Computed values

r2SCAN meta-GGA gives AlIn7Sb7As (Pm) a density of 5.430 g/cm³, a mean distance to the nearest neighbour of 2.750 Å, a lattice constant a of 7.895 Å, a lattice constant b of 4.573 Å, a lattice constant c of 15.13 Å and a β of the conventional cell of 100.1 °.

GGA-PBE predicts that Mn2OS (R-3m) has a magnetic moment of 0.00 μB per atom.

revPBE gives ordered MgS0.75Te0.25 (Cm) an electron effective mass of 0.26 electron masses.

vdW-DF-cx predicts that CuMgO2 (P-6m2) has a lowest optical phonon at the zone centre (negative if imaginary) of 214.4 cm⁻¹.

GGA-PBE gives SnSe2 (I-42d) a volume of 34.3 Å³ per atom. Experimentally, SnSe2 (P-3m1) has a volume of 25.64 Å³/atom (diffraction).

r2SCAN meta-GGA gives Ga2Pd2Ce (P4/nmm) (+1.5% biaxial strain in the (110) plane) (remark: doubtful: the average over energy may be far from the value at the Fermi level itself, and can even change the other way) a density of states within about 0.2 eV of the Fermi level of 1.649 states/eV per atom.

GGA-PBEsol predicts that InYBa2Se5 (Cmc2_1) (+0.5% biaxial strain in the (001) plane) has a hole mass (harmonic mean over directions) of 0.447 m_e, an energy relative to the unstrained cell of 0.252 meV/atom and a mean in-plane stress, positive in tension of 0.307 GPa.

r2SCAN meta-GGA predicts that a freestanding sheet of Sb2Te3 (diantimony tritelluride) has a lattice constant a of 4.294 Å, a mean distance to the nearest neighbour of 3.037 Å and a height between the outermost atoms of 7.371 Å.